DFT results

| Compound | Space group | Case | lab value | Functional | Result |
|---|---|---|---|---|---|
| ordered Ge$_{0.2}$Si$_{0.8}$C | R3m, no. 160 | - | - | PBE | lattice constant a 3.131 Å; lattice constant c 38.47 Å |
| Rb$_{2}$MnF$_{4}$ | Fmmm, no. 69 | Cu$_{Mn}$ center, sublattice concentration 1/4 | - | PBEsol | lattice constant a 5.969 Å; lattice constant b 5.967 Å; lattice constant c 13.54 Å; mean distance from the doped site to its 6 nearest neighbours 2.136 Å; change in volume per atom -1.052 % |
| TaWS3Se | P3m1 | Sb substituting for S (site 3 of 6), 5.56% Sb | - | r²SCAN+D3(BJ) | lattice constant a 3.273 Å; lattice constant c 25.41 Å; mean distance from the doped site to its 3 nearest neighbours 2.887 Å; change in volume per atom 1.761 % |
| PtNi$_{3}$Si$_{4}$ | Pm, no. 6 | - | - | PBEsol | lattice constant a 5.230 Å; lattice constant b 3.409 Å; lattice constant c 11.33 Å; density 7.949 g/cm³; mean distance to the nearest neighbour 2.305 Å; β of the conventional cell 90.11 ° |
| LaFeGe3 | I4mm | - | a = 4.366, c = 9.973 Å (295 K, diffraction) | PBEsol | lattice constant a 4.306 Å; lattice constant c 9.893 Å; density 7.470 g/cm³; mean distance to the nearest neighbour 2.457 Å; shortest distance between two atoms 2.255 Å |
| Hf$_{3}$Zr$_{2}$C$_{2}$N$_{3}$ | R3m, no. 160 | Ta$_{Zr}$ center (next to 6 N), dopant: Ta, 25% | - | PBE | lattice constant a 3.251 Å; lattice constant c 39.62 Å; mean distance from the doped site to its 6 nearest neighbours 2.249 Å; change in volume per atom -1.235 % |
| NbMoTe$_{4}$ | P-6m2, no. 187 | +2.4% biaxial strain in the (0001) plane | - | rev-vdW-DF2 | lattice constant a 3.690 Å; lattice constant c 13.69 Å |
| SrAlGe | P-6m2, no. 187 | - | a = 4.294, c = 4.72 Å (single crystal, 160 K, single-crystal X-ray diffraction) | PBE | lattice constant a 4.330 Å; lattice constant c 4.760 Å; density 4.024 g/cm³; mean distance to the nearest neighbour 2.817 Å; shortest distance between two atoms 2.500 Å |
| MnGa$_{2}$S$_{4}$ | - | Cu$_{Mn}$ center in a sheet, sublattice concentration 1/4 | - | PBE | lattice constant a 3.704 Å; height between the outermost atoms 9.179 Å; mean distance from the doped site to its 4 nearest neighbours 2.293 Å; change in area per atom -1.505 % |
| ordered Sc$_{0.5}$Al$_{0.5}$N | C2/m, no. 12 | - | - | PBE | lattice constant a 10.12 Å; lattice constant b 3.048 Å; lattice constant c 5.317 Å; density 4.105 g/cm³; mean distance to the nearest neighbour 2.107 Å; β of the conventional cell 99.47 ° |
| Cd$_{5}$In$_{3}$ | P3m1, no. 156 | - | - | PBEsol | lattice constant a 3.151 Å; lattice constant c 21.11 Å |
| NbP | I4$_{1}$md, no. 109 | Ti$_{Nb}$ center, sublattice concentration 1/18 | - | PBE | lattice constant a 3.340 Å; lattice constant c 11.43 Å; mean distance from the doped site to its 6 nearest neighbours 2.525 Å; change in volume per atom -0.144 % |